{"compound": "Sn2GeSiO8", "space_group": "#35", "method": "PBEsol", "unit cell dimension a [angstrom]": 6.406, "unit-cell edge length b [angstrom]": 6.422, "unit-cell parameter c [angstrom]": 6.019}
{"compound": "CrSiS3", "system": "2D form", "method": "LDA", "remark": "not the ground state; doubtful: it includes the strain energy of another functional's geometry", "formation energy [eV/atom]": -0.68}
{"compound": "PtCuAl4", "space_group": "I422", "system": "(100) surface, 9.1 Å film", "method": "PBEsol", "surface formation energy [J/m²]": 1.52}
{"compound": "SnSi", "space_group": "#44", "method": "MACE-MPA-0 (machine-learned potential)", "atomic volume [Å3/atom]": 28.9}
{"compound": "NaSrAs", "space_group": "P-62m", "system": "(10-10) surface, 6.7 Å film", "method": "PW91", "electron affinity [eV]": 2.65}
{"compound": "Al2Ga4SbAs5", "space_group": "#156", "system": "beryllium incorporated on the aluminum sublattice (site 2 of 2), 12.5% Be-doped", "method": "LDA", "remark": "doubtful", "cell spin magnetic moment [μ_B]": 0.000, "largest local magnetic moment (spin contribution) [μ_B]": 0.000}
{"compound": "Mo2Se3Te", "space_group": "P3m1", "system": "W substituting for Mo (next to 6 Se), 1 in 8", "method": "PBE+D3(BJ)", "calculated largest energy gap near the Fermi level [eV]": 0.594, "calculated E_gap (HOMO-LUMO) [eV]": 0.594, "observed": "Mo2Se3Te (alloy, P63/mmc): optical gap 1.42 eV (1 layer, photoluminescence peak)"}
{"compound": "InS (indium monosulfide)", "space_group": "#194", "system": "2D form, 2 ML", "method": "LDA", "conduction-band effective mass [m_0]": 0.20}
{"compound": "B3P2N", "system": "sheet", "method": "PBE", "electron affinity [eV]": 3.59}
{"compound": "Al2Sc3N5 (1 1 0)", "space_group": "#139", "system": "6.5-Å-thick slab", "method": "optB88-vdW", "remark": "doubtful: it includes the strain energy of another functional's geometry", "surface formation energy [J/m²]": 1.35}
{"compound": "ZnCdMgO3", "space_group": "#12", "method": "PBEsol", "formation energy [eV/atom]": -1.70}
{"compound": "Al9Ta2Ti", "space_group": "#12", "method": "r²SCAN", "atomic volume [Å3/atom]": 15.6}
{"compound": "Al2GaLi3O6", "space_group": "#12", "system": "neutral oxygen vacancy (next to 1 Al, 2 Ga and 3 Li), 36-atom supercell, referenced to the pure elements", "method": "PBEsol", "energy of formation [eV]": 5.50}
{"compound": "beta-Si3N4", "space_group": "P63/m", "system": "(0001) surface, 7.3 Å film", "method": "PBE", "electron affinity [eV]": 3.90, "observed": "Si3N4 (amorphous): electron affinity 2 eV"}
{"compound": "WTaN2 (11-20)", "space_group": "#187", "system": "7.3-Å-thick slab", "method": "r²SCAN+SOC", "remark": "doubtful: it includes the strain energy of another functional's geometry", "surface formation energy [J/m²]": 2.38}
{"compound": "rhombohedral germanium monoselenide (11-20)", "space_group": "#160", "system": "3.9-Å-thick slab", "method": "SevenNet-0 (machine-learned potential)", "surface formation energy [J/m²]": 0.14}